First-principles data

| Formula | Symmetry | experiment | Theory | Remark | E$_f$ [eV atom⁻¹] |
|---|---|---|---|---|---|
| iron zinc tin oxide (FeZnSn$_2$O$_6$) | #146 | - | PBEsol | - | -1.44 |
| titanium molybdenum germanide (Ti$_3$MoGe$_2$) | #164 | - | SCAN+rVV10 | doubtful: it includes the strain energy of another functional's geometry | -0.59 |
| IrPSe | #31 | - | r2SCAN | - | -0.71 |
| zirconium trialuminide | #123 | Al3Zr (D023 tetragonal (tI16), I4/mmm): formation enthalpy = -206.4 kJ/mol (298 K, solution calorimetry in liquid Al) | SCAN+rVV10 | - | -0.16 |
| CsRb2Ir3Se6 | Cm | - | r2SCAN | - | -0.73 |
| Al$_5$As$_2$Sb$_3$ | #44 | - | PBEsol | - | -0.23 |
| Ag$_2$Al$_2$Se$_2$TeS | #1 | - | LDA | doubtful: it includes the strain energy of another functional's geometry | -0.53 |
| NiTa$_2$S$_2$O$_4$ | #8 | - | HSE06 | - | -1.91 |
| magnesium germanium nitride | #166 | - | PBEsol+D3(BJ) | doubtful: it includes the strain energy of another functional's geometry | -0.78 |
| scandium zirconium nitride (Sc$_2$ZrN$_2$) | #71 | - | HSE06 | - | -1.62 |
| BaPdO3 | C2/m | - | r2SCAN | - | -1.65 |
| AgCuTlInTe$_4$ | #82 | - | HSE06 | - | -0.32 |